Calculated properties

| Crystal | Space group | System | Theory | Remark | Calculated VBM–CBM gap [eV] | experiment |
|---|---|---|---|---|---|---|
| YO$_{2}$ | C2/m | - | r2SCAN | - | 4.30 | - |
| InLuO$_{3}$ | R3c | - | HSE06 | - | 4.08 | - |
| Bi$_{2}$Mg$_{4}$O | I4/mmm | - | HSE06 | - | 0.25 | - |
| Co$_{2}$FeTa$_{2}$ | Immm | in the Zr$_{2}$FeCo$_{2}$ lattice | r2SCAN | - | 0.00 | - |
| Hf$_{3}$S$_{5}$Se | Cm | shear strain of +0.75% between the [010] and [100] directions | HLE17 | - | 1.29 | unstrained Hf3S5Se (alloy, P-3m1): band gap 1.73 eV (300 K, optical absorption edge) |
| Cs2PtF6 | P-3m1 | - | GW (G0W0 from PBE) | - | 6.45 | - |
| ordered Cs$_{0.75}$Na$_{0.25}$Te | Immm | -1.6% uniaxial strain parallel to [001] | LAK | - | 0.75 | - |
| GaFeInF$_{6}$ | C2 | - | PBEsol | doubtful | 0.17 | - |
| WFeP$_{2}$ | P$\bar{6}$m2 | - | PBEsol | - | 0.00 | - |
| Ti3Ta2NbGe4 | Amm2 | - | r2SCAN | - | 0.00 | - |
| Sb2S2Se | R3m | - | GW (G0W0 from r2SCAN) | - | 0.51 | Sb2S2Se (alloy, Pnma): band gap 1.42 eV (film, optical transmission) |
| NiPS$_{3}$ | C2/m | +2% uniaxial strain parallel to [100] | HSEsol | - | 2.66 | unstrained NiPS3 (monoclinic, C2/m): optical gap 1.6 eV |
| Hf4Mo | Fmmm | - | HSEsol | - | 0.00 | - |
| IrFe$_{4}$Ti | F$\bar{4}$3m | +2.4% [001] uniaxial strain, lateral dimensions fixed | PBEsol+DMFT | - | 0.00 | - |
| C$_{3}$ClN | P2$_{1}$/m | under 3 GPa | HSE06+D3 | - | 4.53 | - |
| Sr3In2O4Te2 | R-3m | at 3 GPa | HSE06+D3(BJ) | doubtful: it relaxed to a cell whose proportions differ from the given one's by over 8% | 0.00 | - |
| ZrSe$_{2}$O$_{6}$ | P$\bar{3}$m1 | biaxially strained by -3% in the (0001) plane | HSE06+D3 | doubtful: it relaxed to a cell whose proportions differ from the given one's by over 8% | 5.62 | - |
| SnPb$_{3}$Se$_{4}$ | C2/m | - | LAK | - | 0.62 | - |
| OsMnBaO$_{6}$ | P312 | biaxially strained by -3% in the (0001) plane | HSEsol | - | 0.00 | - |
| Co$_{4}$Nb$_{3}$Ge$_{4}$ | Immm | - | vdW-DF | - | 0.00 | - |
| Al$_{7}$P$_{6}$Sb | Cm | +0.75% uniaxial strain parallel to [010] | DSH | - | 1.42 | - |
| HgCo$_{2}$RhSc$_{4}$ | R$\bar{3}$m | biaxially strained by -2.4% in the (0001) plane | HSE06 | - | 0.00 | - |
| Co$_{3}$Mo$_{2}$ | R$\bar{3}$m | - | PBEsol | - | 0.00 | - |
| GeIn2Te4 | I-4m2 | - | LAK | - | 0.00 | - |
| SnPb$_{7}$S$_{6}$Se$_{2}$ | C2/m | biaxially strained by -1% in the (100) plane | GW (G0W0 from r2SCAN) | - | 0.34 | - |
| MoLiNa$_{2}$O$_{3}$F$_{3}$ | R3 | - | TASK | - | 5.04 | - |
| Zn$_{5}$Hg$_{3}$S$_{6}$Te$_{2}$ | P3m1 | -0.5% uniaxial strain parallel to [0001] | revPBE0 | - | 1.33 | - |
| RuY$_{2}$LiO$_{6}$ | C2/m | under 20 GPa | PBEsol+DMFT | - | 0.67 | - |
| tungstenite (WS$_{2}$) | P6$_{3}$/mmc | shear strain of +3.6% between the [11$\bar{2}$0] and [1$\bar{1}$00] directions | r2SCAN+rVV10 | - | 1.20 | unstrained WS2 (layer-type, P63/mmc): band gap 1.35 eV |
| Al$_{3}$In$_{5}$P$_{4}$Sb$_{4}$ | R3m | in the In$_{5}$Al$_{3}$As$_{4}$Sb$_{4}$ lattice | HSE06 | - | 0.00 | - |
| Fe$_{2}$CrCSn | P4/mmm | biaxially strained by -2% in the (001) plane | HSE06 | - | 0.00 | - |
| PtRuP | F$\bar{4}$3m | - | HSE03 | - | 0.00 | - |